{"formula": "K2HN", "sg": "R3m", "xc": "r2SCAN meta-GGA", "V/N [Å³/atom]": 20.5}
{"formula": "lithium hexafluoroarsenate (LiAsF6)", "sg": "R-3, No. 148", "case": "+0.8% biaxial strain parallel to (0001)", "xc": "PET-MAD-S 1.6 (machine-learned potential)", "V/N [Å³/atom]": 11.7}
{"formula": "zinc blende tin carbide", "xc": "SCAN", "V/N [Å³/atom]": 16.2}
{"formula": "LuPb2NbO6", "sg": "P4/mmm, No. 123", "xc": "r2SCAN meta-GGA", "V/N [Å³/atom]": 14.4}
{"formula": "ScSb3Se3Te3", "sg": "Cm", "case": "at 1 GPa", "xc": "GGA-PBE", "V/N [Å³/atom]": 30.3}
{"formula": "Ni4HgGe", "sg": "P-6m2, No. 187", "xc": "WC", "V/N [Å³/atom]": 12.6}
{"formula": "w-aluminum nitride", "xc": "GGA-PBEsol", "V/N [Å³/atom]": 10.5, "measured": "volume = 10.43 Å³/atom (diffraction)"}
{"formula": "ZrAgTeSe", "sg": "R3m", "case": "at 8 GPa", "xc": "GGA-PBEsol", "V/N [Å³/atom]": 20.8}
{"formula": "InGa2AlO6", "sg": "R3, No. 146", "xc": "SevenNet-0 (machine-learned potential)", "V/N [Å³/atom]": 10.5}
{"formula": "CdMgS2", "sg": "R3m, No. 160", "case": "+0.5% biaxial strain parallel to (0001)", "xc": "GGA-PBE", "V/N [Å³/atom]": 24.7}
{"formula": "Ni2AgCuAl2", "sg": "Amm2", "xc": "GGA-PBE", "V/N [Å³/atom]": 15.6}
{"formula": "IrSi", "sg": "P213", "xc": "r2SCAN meta-GGA", "V/N [Å³/atom]": 13.3, "measured": "IrSi (Pnma): volume = 13.99 Å³/atom (diffraction)"}